hexagonal Cd$_{2}$Ti$_{3}$O$_{8}$ (P6$_{3}$mc) by r2SCANh (remark: without LO-TO splitting) -> highest phonon wavenumber at q = 0 (without LO–TO splitting) 735 cm-1
tetragonal BaWO$_{4}$ by B3LYP (remark: without LO-TO splitting) -> highest phonon wavenumber at q = 0 (without LO–TO splitting) 937 cm-1 [observed: highest zone-centre phonon = 926 cm⁻¹ (scheelite, single crystal, 300 K, Raman scattering)]
KNa2ErI6 (C2) by r2SCAN+rVV10 (remark: without LO-TO splitting) -> highest phonon wavenumber at q = 0 (without LO–TO splitting) 158 cm-1
CdZn2S3 (Fdd2) by r2SCANh (remark: without LO-TO splitting) -> highest phonon wavenumber at q = 0 (without LO–TO splitting) 335 cm-1
tetragonal NiRhTeO$_{6}$ (P4$_{2}$nm) by PBEsol+U (remark: without LO-TO splitting) -> highest phonon wavenumber at q = 0 (without LO–TO splitting) 729 cm-1
monoclinic Mg$_{2}$V$_{2}$O$_{7}$ (C2/c) by HSE06 (remark: without LO-TO splitting) -> highest phonon wavenumber at q = 0 (without LO–TO splitting) 1026 cm-1
α-Al$_{2}$O$_{3}$ by r2SCAN (remark: without LO-TO splitting) -> highest phonon wavenumber at q = 0 (without LO–TO splitting) 760 cm-1 [observed: highest zone-centre phonon = 751 cm⁻¹ (corundum, ceramic, Raman backscattering)]
rhombohedral Ca$_{3}$Ti$_{5}$O$_{12}$ (R$\bar{3}$c) by r2SCAN+U (remark: without LO-TO splitting) -> highest phonon wavenumber at q = 0 (without LO–TO splitting) 839 cm-1
monoclinic Zn(IO$_{3}$)$_{2}$·H$_{2}$O (P2$_{1}$/c) by r2SCAN0 (remark: without LO-TO splitting) -> highest phonon wavenumber at q = 0 (without LO–TO splitting) 3754 cm-1
triclinic LaZr$_{9}$O$_{20}$ (P1) by r2SCAN (remark: without LO-TO splitting) -> highest phonon wavenumber at q = 0 (without LO–TO splitting) 711 cm-1
orthorhombic Hg$_{2}$SiO$_{4}$ (Pnma) by HSE06 (remark: without LO-TO splitting) -> highest phonon wavenumber at q = 0 (without LO–TO splitting) 954 cm-1
trigonal AlSiTe$_{3}$ (P$\bar{3}$1m) by r2SCAN+rVV10 (remark: without LO-TO splitting) -> highest phonon wavenumber at q = 0 (without LO–TO splitting) 508 cm-1
rhombohedral CaLa$_{2}$SnO$_{6}$ (R$\bar{3}$) by r2SCANh (remark: without LO-TO splitting) -> highest phonon wavenumber at q = 0 (without LO–TO splitting) 663 cm-1
Fe9O10 (P-1) by r2SCAN+U (remark: without LO-TO splitting) -> highest phonon wavenumber at q = 0 (without LO–TO splitting) 547 cm-1
monoclinic Ca$_{3}$Ge$_{2}$As$_{4}$ (P2$_{1}$/c) by r2SCAN+rVV10 (remark: without LO-TO splitting) -> highest phonon wavenumber at q = 0 (without LO–TO splitting) 294 cm-1
rhombohedral Ba$_{2}$SrTeO$_{6}$ (R$\bar{3}$) by r2SCAN (remark: without LO-TO splitting) -> highest phonon wavenumber at q = 0 (without LO–TO splitting) 727 cm-1
tetragonal BaTiO$_{3}$ by HSE06 (remark: without LO-TO splitting) -> highest phonon wavenumber at q = 0 (without LO–TO splitting) 584 cm-1 [observed: highest zone-centre phonon = 515 cm⁻¹ (single crystal, Raman)]
triclinic Sr$_{22}$Nb$_{10}$O$_{47}$ (P1) by r2SCANh (remark: without LO-TO splitting) -> highest phonon wavenumber at q = 0 (without LO–TO splitting) 863 cm-1
tetragonal AlTa$_{2}$O$_{6}$ (P4$_{2}$/mnm) by r2SCAN (remark: without LO-TO splitting) -> highest phonon wavenumber at q = 0 (without LO–TO splitting) 835 cm-1
tetragonal Cu$_{2}$CdO$_{4}$ (I4$_{1}$/a) by r2SCANh (remark: without LO-TO splitting) -> highest phonon wavenumber at q = 0 (without LO–TO splitting) 710 cm-1
monoclinic LiGaSi$_{2}$Se$_{6}$ (Cc) by HSEsol (remark: without LO-TO splitting) -> highest phonon wavenumber at q = 0 (without LO–TO splitting) 500 cm-1
monoclinic Cs$_{4}$FeMo$_{3}$O$_{12}$ (Cc) by r2SCAN+U (remark: without LO-TO splitting) -> highest phonon wavenumber at q = 0 (without LO–TO splitting) 955 cm-1
rhombohedral Ag$_{2}$Ta$_{4}$O$_{11}$ (R$\bar{3}$c) by r2SCANh (remark: without LO-TO splitting) -> highest phonon wavenumber at q = 0 (without LO–TO splitting) 896 cm-1
triclinic CrVMoO$_{7}$ (P$\bar{1}$) by r2SCAN+U (remark: without LO-TO splitting) -> highest phonon wavenumber at q = 0 (without LO–TO splitting) 1002 cm-1 [observed: highest zone-centre phonon = 982 cm⁻¹ (powder, FT-Raman spectroscopy)]